DFT results

PBEsol gives LaAgOS (space group Cmme) a cell volume per atom of 18.9 Å3/atom. In the lab, LaAgOS (P4/nmm) shows a volume of 18.74 Å³/atom (diffraction). N12 predicts that RuMnTe4 (space group P2/m) has a magnetic moment per atom of 0.47 μB/atom. PET-OMAD-S (machine-learned potential) gives tetragonal CdZnGaAl₂ (space group I4mm, no. 107) a minimum optical phonon frequency ω_min at the Γ point (imaginary modes negative) of 57.90 cm-1. LDA gives monoclinic Ba₂HgO₂Cl₂ (space group C2/m, no. 12) (remark: doubtful: it includes the strain energy of another functional's geometry) an E_f of -2.32 eV atom⁻¹. HSE06 gives TaNbCu3Al3 (space group P4mm) (-3% biaxial strain in the (001) plane) (remark: without LO-TO splitting) a highest-frequency Γ mode without LO–TO splitting of 388 cm-1. rev-vdW-DF2 predicts that trigonal ordered Sn₀.₂₅Si₀.₂₅Ge₀.₅ (space group P3m1, no. 156) has an E_f of 0.10 eV atom⁻¹. r2SCAN+SOC gives trigonal CaMn₂P₂ (space group P3̄m1, no. 164) (-1.5% [0001] uniaxial strain) a magnetic moment per atom of 1.21 μB/atom. HSE12s predicts that tetragonal MgNi₂Al (space group P4/mmm, no. 123) (+1.5% [110] uniaxial strain) has a calculated electronic band gap of 0.00 eV.